First-principles data

Formula; Symmetry; System; experimental value; Method; Remark; Result
Ti2Rh; I4/mmm; copper-for-titanium substitution, substitution level 1/18; -; DFT-PBEsol; -; density of states within about 0.4 eV of the Fermi energy 0.805 states/eV per atom
Ga3AlSiO8; Cm; phosphorus-for-oxygen substitution (site 6 of 8), substitution level 1/16; -; vdW-DF-cx; -; "total spin moment m_s of the cell 1 Bohr magnetons; largest atomic spin magnetic moment 0.330 Bohr magnetons"
(100)-oriented GaAlBAs3 surface; Imm2; thickness t = 3.8 Å; -; DFT-HSE06; -; ionisation energy 5.4 eV
VW7; P4/mmm; neutral W vacancy (site 2 of 4), 32-atom cell, V-rich; -; DFT-HSE06; doubtful: it includes the strain energy of another functional's geometry; defect formation energy 4.8 eV
cesium hexafluoroaurate (CsAuF6); R-3; (11-20)-oriented surface, thickness t = 8.0 Å; -; DFT-r2SCAN; -; specific surface energy 0.1 J/m^2
(010)-oriented Be2ZnTe3 surface; Cc; thickness t = 6.1 Å; -; DFT-PBEsol; -; conduction band minimum below the vacuum level 4.1 eV
lanthanum scandate (LaScO3); P-6m2; -; LaScO3 (Pnma): band gap = 6.0 eV (onset of optical conductivity); HISS; -; calculated lowest direct bandgap 4.085 eV
Ag6Cu; I4/mmm; neutral missing silver atom (site 2 of 3), 35 atoms per supercell; -; DFT (LDA); -; density of states within about 0.4 eV of the Fermi energy 0.265 states/eV per atom
(10-10)-oriented Ca3AuIn3Ge2 surface; P-62m; thickness t = 12.7 Å; -; r2SCAN+SOC; doubtful: it includes the strain energy of another functional's geometry; specific surface energy 0.8 J/m^2
ZrNiSi2; Cmcm; (001) surface, 5.7 Å film; -; BEEF-vdW; doubtful: it includes the strain energy of another functional's geometry; specific surface energy 1.6 J/m^2
Ge3Si4C3; Cm; neutral missing germanium atom (next to 4 Si), 30-atom cell, chemical potentials of the pure elements; -; MS-B86bl; doubtful: it includes the strain energy of another functional's geometry; defect formation energy 0.0 eV
rock-salt CrN; Fm-3m; -; ordered moment = 2.4 μB (for Cr, in the orthorhombic phase below the Néel point, by neutron diffraction); WC; not the ground state; "density of states within about 0.4 eV of the Fermi energy 1.031 states/eV per atom; spin polarisation near the Fermi level 47.12 %; largest atomic spin magnetic moment 1.719 Bohr magnetons"
ordered Sr0.5Ca1.5Ge; Pmc21; -; -; DFT-r2SCAN; -; "lattice parameter along the a axis 4.894 angstrom; b-axis length 9.054 angstrom; unit-cell parameter c 7.910 angstrom; density 3.346 g/cm3; average nearest-neighbor distance ⟨d_NN⟩ 3.058 angstrom; minimum interatomic distance 2.978 angstrom"
quadruple perovskite CaCu3Mn4O12; Im-3; Re substituting for Mn, 1 in 8; -; r2SCAN+rVV10; doubtful: the moment doesn't fit the electron count, so bands are partly filled on this k-mesh; "total spin moment m_s of the cell 25.78 Bohr magnetons; largest atomic spin magnetic moment 2.837 Bohr magnetons"
MgPt5Zn4; P4/mmm; (101) surface, 8.5 Å film; -; SCAN+rVV10; -; WF 4.4 eV
FeRhSe2; P-4m2; tellurium-for-selenium substitution, with 25% tellurium; -; PBEsol+DMFT; -; "largest screened d-shell local moment in the paramagnetic phase 0.791 Bohr magnetons; maximum equal-time d-shell moment 2.102 Bohr magnetons"
Zr3Ti2Ag; P4/mmm; (110) surface, 10.8 Å film; -; DFT-HSE06; -; density of states within about 0.2 eV of the Fermi energy 0.955 states/eV per atom
ZrAuGa; -; (11-20) film, about 9 Å thick; -; DFT (LDA); -; WF 4.4 eV
Ca2TiRh4As3; P-4m2; P substituting for As (4-fold site), 1 in 9; -; DFT-PBEsol; -; density of states within about 0.4 eV of the Fermi energy 0.591 states/eV per atom
Ti2TaAl3; Cmmm; -; -; PET-OMAD-S (machine-learned potential); -; volume 16 Å³/atom
CsBi2F7; -; (100)-oriented film, slab thickness of about 7 Å, indexed in the ordered cell, F atoms nearest the surface replaced with H; -; DFT-PBEsol; -; "thickness d from the bottommost to the topmost atom 7.332 angstrom; nearest-neighbour distance from a substitution site to the rest of the slab 1.818 angstrom"
W3Al8; -; (100)-oriented film, film thickness ca. 13 Å, Miller indices {320} in the underlying tetragonal lattice, Co substitution at the outermost Al positions; -; DFT-PBEsol; -; "density of states within about 0.2 eV of the Fermi energy 0.511 states/eV per atom; spin polarisation near the Fermi level -23.02 %; largest atomic spin magnetic moment 0.950 Bohr magnetons"
HgGa2Se2Te2; C2; neutral missing selenium atom, 35 atoms per supercell; -; DFT (LDA); -; "calculated widest DOS gap near the Fermi level E_F 0.867 eV; calculated energy gap between occupied and unoccupied states 0.867 eV"
Zn2Ga2Al3; C2/m; (100) surface, 17.1 Å film; -; HSE03; -; calculated electronic band gap 0.0 eV